First-principles data

* Hf4NiGa (space group No. 124): r²SCAN (remark: the magnetic order is undecided) maximum on-site magnetic moment 0.06 Bohr magnetons, magnetization 0.05 T, magnitude of the spin polarization at the Fermi level 2 %, energy by which FM order is favored over the best competing order 2 meV per magnetic atom
* MnCo4Al3 (space group Pmmm): r²SCAN (remark: the magnetic order is undecided) maximum on-site magnetic moment 3.23 Bohr magnetons, magnetization 0.59 T, magnitude of the spin polarization at the Fermi level 41 %, energy by which FM order is favored over the best competing order 2 meV per magnetic atom
* LaCu2O4 (space group No. 15): r²SCAN+U (remark: the magnetic order is undecided) maximum on-site magnetic moment 0.63 Bohr magnetons, magnetization 0.14 T, energy by which FM order is favored over the best competing order 1 meV per magnetic atom
* CoH6C4O6 (space group No. 14): r²SCAN+U+rVV10 maximum on-site magnetic moment 2.61 Bohr magnetons, magnetization 0.00 T, energy by which FM order is favored over the best competing order -7 meV per magnetic atom
* Zn4MnS5 (space group No. 156): r²SCAN maximum on-site magnetic moment 4.11 Bohr magnetons, magnetization 0.00 T, energy by which FM order is favored over the best competing order -136 meV per magnetic atom
* TiV2O4 (space group No. 2): r²SCAN+U maximum on-site magnetic moment 1.77 Bohr magnetons, magnetization 0.00 T, energy by which FM order is favored over the best competing order -69 meV per magnetic atom
* Y2MnSe4 (space group Fd-3m): HSE maximum on-site magnetic moment 4.47 Bohr magnetons, magnetization 0.00 T, energy by which FM order is favored over the best competing order -2 meV per magnetic atom
* Fe2GeO4 (space group No. 227): HSE maximum on-site magnetic moment 3.48 Bohr magnetons, magnetization 0.00 T, energy by which FM order is favored over the best competing order -3 meV per magnetic atom [measured: ordered moment 4.05 μB (for Fe, 1.8 K, neutron powder diffraction)]
* Mn3Pt (space group P63/mmc): r²SCAN maximum on-site magnetic moment 3.95 Bohr magnetons, magnetization 0.73 T, magnitude of the spin polarization at the Fermi level 22 %, energy by which FM order is favored over the best competing order -209 meV per magnetic atom [measured: Mn3Pt (cubic, Pm-3m): ordered moment 3 μB (for Mn, 77 K)]
* CoC4H2O4·3H2O (space group P-1): r²SCAN+U+rVV10 (remark: the magnetic order is undecided) maximum on-site magnetic moment 2.63 Bohr magnetons, magnetization 0.19 T, energy by which FM order is favored over the best competing order 0.0 meV per magnetic atom